Simulation summary

## trigonal SnGe (space group P3m1, trigonal)
rSCAN results
mean atomic volume: 23.6 Å^3/atom

## In4AlSb5 (space group Imm2), at 1.5 GPa
PBEsol+D3(BJ) results
mean atomic volume: 31.9 Å^3/atom

## cubic CdMg₃O₄ (space group Pm-3m, cubic), -1% biaxial strain in the (001) plane
GGA-PBEsol results
mean atomic volume: 10.5 Å^3/atom

## rhombohedral Mg₂BVO₆ (space group R3, rhombohedral)
GGA-PBEsol results
mean atomic volume: 9.5 Å^3/atom

## BaCaTi2O6 (space group Pm)
GGA-PBEsol results
mean atomic volume: 12.2 Å^3/atom

## rock salt zirconium mononitride (space group Fm-3m, cubic)
GGA-PBE results
mean atomic volume: 12.1 Å^3/atom
measured: volume 11.99 Å³/atom (diffraction)

## cubic VTl₃Se₄ (space group I-43m, cubic)
PET-MAD-S 1.6 (machine-learned potential) results
mean atomic volume: 30.1 Å^3/atom

## MgZn2O3 (space group P3m1), P3m1 order with 33% unlike pairs
MACE-MPA-0 (machine-learned potential) results
mean atomic volume: 12.3 Å^3/atom

## rhombohedral BiAuAsCl (space group R3m, rhombohedral)
SevenNet-0+D3(BJ) (machine-learned potential) results
mean atomic volume: 29.0 Å^3/atom

## NbRu (space group P4/mmm)
DFT-LDA results
mean atomic volume: 15.1 Å^3/atom
measured: volume 15.21 Å³/atom (diffraction)

## α-lead monoxide (space group P4/nmm, tetragonal)
rVV10 results
mean atomic volume: 19.2 Å^3/atom
measured: volume 19.63 Å³/atom (78 K, diffraction)

## monoclinic FeMnB₈ (space group P2/m, monoclinic), -2% uniaxial strain along [001]
GGA-PBE results
mean atomic volume: 7.1 Å^3/atom